RuRhPtAl3 in Amm2, neutral v_Al defect (next to 6 Al, 2 Pt, 4 Rh and 2 Ru), 24-atom cell / HSE06 / D(E) averaged from about 0.4 eV below to about 0.4 eV above E_F: 0.159 states/eV per atom
In2AlNAs2 in P3m1 / r2SCAN / lattice parameter a: 3.944 Å / lattice parameter c: 9.799 Å / theoretical density: 5.288 g/cc / avg. NN distance r_NN: 2.326 Å / shortest interatomic distance d_min: 2.160 Å
Cs2TcF6 in P-3m1, K substituting for Cs, 16.7% K / r2SCAN / lattice parameter a: 6.173 Å / lattice parameter c: 4.986 Å / average bond length at the dopant site (12 nearest neighbors): 3.066 Å / lattice volume change on a per-atom basis: -2.183 %
beta-indium(II) selenide in P63/mmc / HSE06 / theoretical largest eigenvalue gap in the neighborhood of the Fermi level: 1.261 eV / theoretical energy gap between occupied and unoccupied states: 1.261 eV [expt.: band gap 1.34 eV (as the energy of the lowest free exciton, at 17 K, by optical absorption, on a single crystal)]
RuFeIr4 in Pmmm, neutral v_Fe defect, 36-atom cell, from the pure elements / PET-OMat-S (machine-learned potential) / E_f: 2.00 eV
Mg3IrAu2 in P4/mmm, Zn_Mg defect (next to 4 Au, 4 Ir and 6 Mg), 1 in 12 / BEEF-vdW / D(E) averaged from about 0.4 eV below to about 0.4 eV above E_F: 0.302 states/eV per atom
kesterite CZGeS, Ir_Ge defect, 1 in 4 / PBEsol (remark: doubtful) / net magnetic moment of the simulation cell (spin only): 0.987 μ_B / max. atomic spin moment m_s: 0.356 μ_B
SnSSe in C2/c, sheet, 2 layers / HSE06+D3 / ionization potential: 6.86 eV
WCo2Ni in I-4m2, (100) surface plane, 5.3 Å film / PBEsol / D(E) averaged from about 0.2 eV below to about 0.2 eV above E_F: 1.322 states/eV per atom / electron spin polarization in an energy window around E_F: -32.28 % / max. atomic spin moment m_s: 1.369 μ_B
W3RhB3 in Cmcm, C_B defect (next to 2 B), 1 in 18 / r2SCAN / substitution energy E_sub: 2.53 eV
Mg3Ga in Pm-3m, (111) surface, 5.0 Å film / LDA (remark: doubtful: it includes the strain energy of another functional's geometry) / surface energy: 0.70 J m⁻²
Cs2KInBr4 in P2/m, neutral K interstitial, 32-atom cell / PBEsol / net magnetic moment of the simulation cell (spin only): 1 μ_B / max. atomic spin moment m_s: 0.116 μ_B
LiAgScAlSe4 in I-4 / PET-OMAD-S (machine-learned potential) / E_form: -0.99 eV/atom
Si2Te, free-standing 2D crystal / HSE06 / ionization potential: 4.42 eV
MgY3Sc3Se8 in R-3m, neutral H_i defect, 30-atom cell / r2SCAN / D(E) averaged from about 0.4 eV below to about 0.4 eV above E_F: 0.304 states/eV per atom
AgCl in R3m, Cd substituting for Ag (site 1 of 4), 1 in 16 / PBEsol / lattice parameter a: 4.184 Å / lattice parameter c: 40.72 Å / average bond length at the dopant site (4 nearest neighbors): 2.561 Å / lattice volume change on a per-atom basis: 0.918 %